We ran WC on tetragonal BePb3S4 (I-42m) and found that its calculated smallest direct gap is 0.295 eV.
We ran r2SCAN0 on InAl3P4 (Amm2) (+2% biaxial strain in the (100) plane, other dimensions held) and found that its calculated smallest direct gap is 2.992 eV.
When rhombohedral Ba2SrIn3Ge3H3 (R3) is calculated with MS1, the calculated smallest direct gap is 0.323 eV.
We ran HSE06+D3(BJ) on monoclinic C7H11NO4 (P2_1) and found that its calculated smallest direct gap is 6.416 eV.
Experimentally, InAs (wurtzite, P63mc) has a band gap of 0.48 eV (nanostructure, 10 K, polarized photocurrent spectroscopy). We ran HSE on WZ indium arsenide (uniaxially strained by +3% along [0001]) and found that its calculated smallest direct gap is 0.276 eV.
When trigonal SrBi2O6 (P-31m) (at a pressure of 7.5 GPa) is calculated with r²SCAN, the calculated smallest direct gap is 2.106 eV.
We ran evGW0@PBEsol on rhombohedral BiAlO3 (R3c) (+2% biaxial strain in the (10-10) plane) and found that its calculated smallest direct gap is 4.037 eV.
We ran HSE on monoclinic Ga2Si2Se7 (C2/m) and found that its calculated smallest direct gap is 0.945 eV and its hole effective mass m_h* harmonically averaged over directions is 0.807 m0.
We ran HSE12s on tetragonal ordered Si0.5Ge0.5S2 (I-4) (-3% biaxial (100) strain at constant perpendicular cell length) and found that its calculated smallest direct gap is 3.980 eV.
When a 2D slab of HfSnSSe3 is calculated with HSE, the calculated smallest direct gap is 1.328 eV.
When rhombohedral RbKSrCr2O8 (R3m) (ε_biax = +4.5% in the (0001) plane) is calculated with HLE16, the calculated smallest direct gap is 2.920 eV.
We ran B3PW91 on PbZn3Se3Te (Imm2) and found that its calculated smallest direct gap is 2.096 eV.
We ran GW (G0W0 from HSE06) on monoclinic ordered PbS0.4Se0.4Te0.2 (C2/m) (uniaxial [010] strain of -2.25%, laterally clamped) and found that its calculated smallest direct gap is 0.732 eV.
We ran HISS on weberite-type La3NbO7 (Pnma) (ε_biax = -2.4% in the (100) plane) and found that its calculated smallest direct gap is 5.053 eV and its hole effective mass m_h* harmonically averaged over directions is 1.869 m0.
When orthorhombic MgIn2O4 (magnesium indium oxide) (Cmce) is calculated with HSE, the calculated smallest direct gap is 2.263 eV and the hole effective mass m_h* harmonically averaged over directions is 0.855 m0.
When rhombohedral Sc3Ga2Al2N7 (R3m) (uniaxial [11-20] strain of +2.4%, laterally clamped) is calculated with HSE, the calculated smallest direct gap is 2.489 eV, the hole effective mass m_h* harmonically averaged over directions is 0.548 m0, the strain-induced change in total energy is 8.173 meV atom⁻¹ and the uniaxial stress (+ tensile, − compressive) is 10.80 GPa.
When triclinic C2H8ClNOGe (P-1) is calculated with GW (G0W0 from PBEsol), the calculated smallest direct gap is 6.615 eV.
When triclinic C6H14F2N2O10Sn2 (P-1) (at a pressure of 2 GPa) is calculated with r2SCAN+rVV10, the calculated smallest direct gap is 2.919 eV.
When PbSb2O6 (P-31m) (+0.75% uniaxial strain along [1-100]) is calculated with GGA-PBEsol, the calculated smallest direct gap is 2.288 eV.
When monoclinic BaTa2Se2S4 (Cm) (at a pressure of 1 GPa) is calculated with GW (G0W0 from PBEsol), the calculated smallest direct gap is 2.011 eV.
In the lab, CdTe (P63mc) shows a band gap of 1.47 eV (film, UV-Vis absorption). When wurtzite cadmium telluride ([0001], [11-20] shear strain component = +4.5%) is calculated with SCAN+rVV10, the calculated smallest direct gap is 0.959 eV.
We ran WC on LiCN (Pnma) and found that its calculated smallest direct gap is 5.705 eV.
We ran HSE on monoclinic Bi3SbV4O16 (P2) and found that its calculated smallest direct gap is 3.027 eV.
We ran MS-PBEl on rhombohedral NbVRu3Si2 (R3m) and found that its calculated smallest direct gap is 0.761 eV.